Computed values

Q: What does DFT-HSE06 give for monoclinic LaYI<sub>2</sub>Cl<sub>4</sub> (C2)?
A: The volume is 43 Å³/atom.

Q: What does DFT-HSE06 give for PbHg6Al8Te20 (P1)?
A: The theoretical band gap is 0.9 eV.

Task: estimate the DFT-PBEsol result for hexagonal BaLa<sub>4</sub>Al<sub>3</sub>Si<sub>7</sub> (P-6m2).
Answer: energy of formation -0.6 eV/atom

Q: What does r2SCAN (on a learned potential's structures, which DFT didn't relax again where its forces were small, with any size correction from that potential's own relaxations) give for CeThO4 (R-3m)?
A: The migration barrier for interstitial Cu along the easiest path is 1.84 eV.

Task: estimate the DFT-r2SCAN result for the (213) surface of BaTbCuSeS2 (Pnma).
Answer: surface energy 0.7 J/m2

Task: estimate the DFT-r2SCAN result for Si15C12N4 (I-43m).
Answer: density 3.21 g/cm³, energy above competing phases 47 meV/atom and cohesive energy 6.30 eV/atom

Task: estimate the DFT-r2SCAN result for a (10-11)-oriented rhombohedral Al<sub>3</sub>Si<sub>2</sub>C<sub>2</sub>N<sub>3</sub> surface (R3m) (remark: may be polar).
Answer: surface energy 2.9 J/m2

Q: What does DFT-r2SCAN give for orthorhombic LaNiSn<sub>3</sub> (Cmmm)?
A: The energy of formation is -0.6 eV/atom.

Q: What does DFT-r2SCAN give for monoclinic Ta<sub>6</sub>Ru<sub>6</sub>AsTe<sub>23</sub> (Cm)?
A: The bulk modulus is 26 GPa.

Q: What does r2SCAN+rVV10 give for a (0001)-oriented rhombohedral Rh<sub>2</sub>Si<sub>3</sub>Te<sub>3</sub> surface (R-3)?
A: The ionization energy is 5.0 eV.

Task: estimate the RPBE result for a (001)-oriented tetragonal V<sub>2</sub>RuOs<sub>2</sub>Te surface (I4/mmm) (slab: large).
Answer: adsorption energy of H by RPBE 0.29 eV, adsorption energy of OOH by RPBE 4.72 eV and adsorption energy of H less that of OOH by RPBE -4.43 eV

Q: What does HSE06 with spin-orbit coupling give for tetragonal SrSnAs<sub>2</sub> (I4/mcm)?
A: The theoretical band gap is 0.4 eV.

Task: estimate the DFT-r2SCAN result for hexagonal Sr<sub>3</sub>(BO<sub>3</sub>)P (P6<sub>3</sub>/mmc).
Answer: shear modulus 41 GPa and Young's modulus 101 GPa

Q: What does DFT-r2SCAN give for a (010)-oriented orthorhombic KLaSiO<sub>4</sub> surface (Pnma) (remark: may be polar)?
A: The surface energy is 1.0 J/m2.

Task: estimate the r2SCAN+rVV10 result for PtInTe (Pbca).
Answer: volume 23 Å³/atom

Q: What does DFT-HSE06 give for CaV3O6 (C2/m)?
A: The theoretical least direct gap is 1.74 eV.

Q: What does DFT-r2SCAN give for orthorhombic Sr<sub>2</sub>BeAs<sub>2</sub> (Ibam)?
A: The electronic permittivity by r2SCAN is 8.24.

Q: What does HSE06 with spin-orbit coupling give for monoclinic In<sub>2</sub>GaAl<sub>14</sub>Sb<sub>17</sub> (Cm)?
A: The narrowing of HSE06's band gap by spin-orbit coupling is 0.11 eV.

Task: estimate the r2SCANh result for monoclinic Mg<sub>5</sub>Zn<sub>21</sub>Ga<sub>2</sub>Se<sub>28</sub> (Cm).
Answer: theoretical band gap with spin-orbit coupling 1.65 eV, density 4.86 g/cm³ and energy above competing phases 49 meV/atom

Task: estimate the r2SCAN+U+rVV10 result for orthorhombic Sr<sub>2</sub>NiF<sub>6</sub> (Pbca).
Answer: largest atomic moment 1.72 μB, magnetisation 0.00 T and lead of parallel spins over the best other order -25 meV per magnetic atom

Task: estimate the DFT-HSE06 result for rhombohedral Rh<sub>7</sub>Ga<sub>2</sub>As<sub>3</sub> (R-3m).
Answer: theoretical band gap 0.0 eV

Task: estimate the r2SCAN+rVV10 result for K3ScBr6 (R-3).
Answer: net moment 0.0 μB/atom

Task: estimate the r2SCAN+U result for La3CuO6 (P2/m).
Answer: shear modulus 53 GPa and Young's modulus 141 GPa

Q: What does DFT-r2SCAN give for tetragonal Sc<sub>5</sub>Zr<sub>2</sub>Ta<sub>3</sub>Os<sub>10</sub> (I4/mmm)?
A: The shear modulus is 120 GPa and the Young's modulus is 307 GPa.

Q: What does DFT-r2SCAN give for a (10-12)-oriented hexagonal Ti<sub>4</sub>SiN<sub>3</sub> surface (P6<sub>3</sub>/mmc)?
A: The surface energy is 1.9 J/m2.

Task: estimate the DFT-r2SCAN result for BaCaCo2Si2 (Pmma).
Answer: density 4.25 g/cm³, energy above competing phases 37 meV/atom, cohesive energy 4.25 eV/atom and states at Fermi level 0.57 per eV per atom

Task: estimate the r2SCAN+rVV10 result for trigonal SnV<sub>2</sub>I<sub>6</sub> (P-31m).
Answer: density 5.12 g/cm³, energy above competing phases 25 meV/atom and cohesive energy 3.17 eV/atom

Q: What does DFT-r2SCAN give for the (110) surface of Sc2CoGa (Fm-3m)?
A: The surface energy is 1.6 J/m2.

Q: What does DFT-r2SCAN give for monoclinic Ba<sub>5</sub>Ag<sub>6</sub>C<sub>32</sub> (P2/m)?
A: The density is 4.26 g/cm³, the energy above competing phases is 14 meV/atom, the cohesive energy is 6.41 eV/atom and the states at Fermi level is 0.23 per eV per atom.

Task: estimate the G0W0@r2SCAN (with r2SCAN's spin-orbit coupling added) result for rhombohedral BiAlB₂O₆ (R-3).
Answer: theoretical least direct gap by G0W0 with spin-orbit coupling 5.47 eV and theoretical excess of the least direct gap over the band gap by G0W0 with spin-orbit coupling 0.18 eV

Q: What does DFT-r2SCAN give for a (110)-oriented monoclinic La<sub>2</sub>Y<sub>5</sub>Hf<sub>6</sub>N<sub>15</sub> surface (Cm)?
A: The surface energy is 1.8 J/m2.

In experiments on TeO2 (P212121), the volume is 15.23 Å³/atom (diffraction).
Q: What does r2SCAN+rVV10 give for orthorhombic TeO<sub>2</sub> (P2<sub>1</sub>2<sub>1</sub>2<sub>1</sub>)?
A: The volume is 15 Å³/atom.